DFT results

Within DFT (PBEsol), Mg4S2SeTe [P4/mmm, No. 123] is found to have a volume of 20.4 Å³ per atom.
Within MACE-MPA-0 (machine-learned potential), Sr4TiCoO8 [Cmmm, No. 65] is found to have a volume of 13.6 Å³ per atom.
SrAuGe2 [Cmcm, No. 63] ((001) biaxial strain, ε = +1%) was studied in DFT (r2SCAN), where its volume equals 23.1 Å³ per atom.
Within DFT (LDA), InSbSe2 [R3m, No. 160] is found to have a volume of 27.0 Å³ per atom.
Within DFT (r2SCAN), CrPt9Ag2 [P4/mmm, No. 123] (FM state) (remark: doubtful) is found to have a volume of 15.4 Å³ per atom.
Within rigid-ion Morse (force field), GeO2 [Pbca, No. 61] is found to have a volume of 9.7 Å³ per atom. When GeO2 (P42/mnm) is measured, the volume is 9.26 Å³/atom (diffraction).
Within DFT (PBEsol), Mn2IrIn [F-43m, No. 216] is found to have a volume of 14.8 Å³ per atom.
Within MACE-MPA-0 (machine-learned potential), CdZn2O3 [P3m1, No. 156] is found to have a volume of 13.8 Å³ per atom.
CaBiSe2F [P4/nmm, No. 129] was studied in DFT (r2SCAN), where its volume equals 23.9 Å³ per atom.
Within DFT (r2SCAN), ScTiNi [P-62m, No. 189] is found to have a volume of 16.8 Å³ per atom.
Within DFT (PBEsol), KHg2F5 [Immm, No. 71] is found to have a volume of 15.4 Å³ per atom.
KAg3HfTe4 [P-43m, No. 215] was studied in AM05, where its volume equals 34.6 Å³ per atom.
Al3B5N6Sb2 [Pm, No. 6] was studied in r2SCAN+rVV10, where its volume equals 13.1 Å³ per atom.
Within DFT (PBEsol), PbSn4S5 [R-3m, No. 166] is found to have a volume of 24.1 Å³ per atom.
SiC [P3m1, No. 156] (+1% [1-100] uniaxial strain) was studied in hybrid DFT (HSE06), where its volume equals 10.3 Å³ per atom. Experiment gives unstrained SiC (24-layer polytype, R3m) a volume of 10.37 Å³/atom (diffraction).
Within DFT (PBEsol), Cd2AsCl [R3m] is found to have a volume of 28.8 Å³ per atom.
Within MACE-MPA-0+D3(BJ) (machine-learned potential), C7H5Br2NO2 [P-1, No. 2] (4.5 GPa) is found to have a volume of 10.6 Å³ per atom. When C7H5Br2NO2 (P-1) at ambient pressure is measured, the volume is 12.35 Å³/atom (293 K, diffraction).
ScInAl2N4 [Cmmm, No. 65] (1.5 GPa) was studied in DFT (r2SCAN), where its volume equals 10.3 Å³ per atom.
Sc3Ga2Al3P8 [Cmm2] was studied in PET-MAD-S 1.6 (machine-learned potential), where its volume equals 22.6 Å³ per atom.
Within DFT (r2SCAN), FeSbSe [P21/c, No. 14] ((001) biaxial strain, ε = -1.2%) is found to have a volume of 17.6 Å³ per atom.
La5Ag4Cd [P4/mmm] (+1% biaxial strain in the (001) plane) was studied in MACE-MPA-0 (machine-learned potential), where its volume equals 28.8 Å³ per atom.
UAu4Al [F-43m] was studied in MACE-MPA-0 (machine-learned potential), where its volume equals 20.3 Å³ per atom.
Within optB88-vdW, Mo [Fm-3m, No. 225] is found to have a volume of 16.2 Å³ per atom. As measured, Mo (Im-3m) has a volume of 15.57 Å³/atom (diffraction).
V7Sn [I4/mmm] was studied in DFT (r2SCAN), where its volume equals 14.2 Å³ per atom.